First-principles data

At the DFT (r2SCAN) level, CuAg4Sn (space group C2/m, #12) shows a volume per atom of 17.4 Å³ per atom.
According to SCAN+rVV10, Ta3Ru (space group Immm, #71) has a volume per atom of 16.4 Å³ per atom.
At the r2SCAN+D3(BJ)-ATM+SOC level, Zr4CN2 (space group I-4m2, #119) shows a volume per atom of 14.1 Å³ per atom.
According to DFT (PBEsol), CsBeP (space group P-6m2, #187) has a volume per atom of 23.3 Å³ per atom.
According to DFT (r2SCAN), FeV (space group Pm-3m, #221) ((001) in-plane biaxial strain of -1%) (remark: doubtful) has a volume per atom of 12.5 Å³ per atom. Experimentally, unstrained FeV (Pm-3m) has a volume of 12.32 Å³/atom (diffraction).
According to DFT (PBEsol), Ga5N2As3 (space group R3m) (at 3 GPa) has a volume per atom of 17.3 Å³ per atom.
According to vdW-DF-cx, Ti3IrAgIn3 (space group P-6, #174) has a volume per atom of 18.2 Å³ per atom.
At the DFT (r2SCAN) level, Ba2MgS2I2 (space group I4/mmm, #139) shows a volume per atom of 32.1 Å³ per atom.
At the SevenNet-0 (machine-learned potential) level, TaHfVN3 (space group P-6, #174) shows a volume per atom of 11.3 Å³ per atom.
At the DFT (PBEsol) level, AlHCl (space group I4/mmm, #139) shows a volume per atom of 22.4 Å³ per atom.
According to r2SCAN+SOC, Ta5Rh (space group P4/mmm, #123) ((001) in-plane biaxial strain of +2%) has a volume per atom of 17.5 Å³ per atom.
At the DFT (r2SCAN) level, mercuric telluride (space group P42/mnm, #136) shows a volume per atom of 37.5 Å³ per atom. In the lab, HgTe (F-43m) shows a volume of 33.70 Å³/atom (diffraction).
According to DFT-LDA, BiGeSbSe4 (space group R3m, #160) has a volume per atom of 24.9 Å³ per atom.
At the MACE-MPA-0 (machine-learned potential) level, CdHg2Zn2Te5 (space group I-4m2, #119) shows a volume per atom of 33.9 Å³ per atom.
According to r2SCAN+rVV10, ScInAl2O6 (space group P-3m1) has a volume per atom of 10.5 Å³ per atom.
At the r2SCAN+SOC level, Pt3In (space group Cmmm, #65) shows a volume per atom of 16.3 Å³ per atom. Experimentally, Pt3In (Pm-3m) has a volume of 15.86 Å³/atom (diffraction).